Calculated properties

[PBE] K2NiF4-type dibarium stannate, +3% biaxial strain in the (110) plane, other dimensions held: calculated electronic band gap = 2.4 eV
[r²SCAN] hexagonal tantalum(III) nitride (TaN) (P63/mmc, No. 194), -1.5% biaxial strain in the (11-20) plane, other dimensions held: calculated electronic band gap = 0.0 eV; vs lab value: unstrained TaN (ε, hexagonal B35): band gap 0 eV (a metal, no gap)
[PBEsol0] MnCdTe2 (R3m), spins alternating (10-11) planes: calculated electronic band gap = 2.9 eV; vs lab value: MnCdTe2 (alloy, F-43m): band gap 2.2 eV (293 K, optical absorption edge)
[PBEsol] monoclinic CdZnNb2S7 (C2, No. 5), -1.5% biaxial strain in the (001) plane: calculated electronic band gap = 0.6 eV
[GW (G₀W₀@PBE)] chalcopyrite magnesium silicon nitride, +3% uniaxial strain along [110]: calculated electronic band gap = 5.0 eV; vs lab value: unstrained MgSiN2 (wurtzite-type superstructure, orthorhombic, Pna21): band gap 5.6 eV (powder, X-ray absorption and emission spectroscopy)
[PBE] Ti2N2O (Cmc21), -3% uniaxial strain along [001], other dimensions held: calculated electronic band gap = 2.2 eV
[r²SCAN+rVV10] ZrReS2Te2 (P-6m2), at 1 GPa: calculated electronic band gap = 0.0 eV
[GLLB-SC] CaMg2Bi2 (P-3m1): calculated electronic band gap = 1.4 eV
[GW (G₀W₀@LDA)] SrAlGeH (P3m1): calculated electronic band gap = 0.9 eV
[PBE] trigonal Ga5AlN6 (P3m1, No. 156): calculated electronic band gap = 2.3 eV
[WC] cotunnite-type calcium difluoride, at 2.5 GPa: calculated electronic band gap = 7.9 eV; vs lab value: CaF2 (fluorite, Fm-3m) at ambient pressure: band gap 12.0 eV
[r²SCAN] trigonal SrAs2O6 (P-31m, No. 162): calculated electronic band gap = 4.2 eV
[PBE] ScSbO4 (Cmmm), +3.6% shear strain between [001] and [010]: calculated electronic band gap = 1.4 eV
[r²SCAN] orthorhombic ordered Hf0.5Zr0.5TaSi2 (Pmmm, No. 47): calculated electronic band gap = 0.0 eV
[HSE06@PBE] willemite-II trisilicon tetranitride, +0.5% biaxial strain in the (111) plane: calculated electronic band gap = 5.5 eV; vs lab value: unstrained Si3N4 (amorphous): band gap 5.0 eV (approximate value)
[LDA] 4H-ZnS (P63mc): calculated electronic band gap = 2.1 eV; vs lab value: band gap 3.85 eV (4H)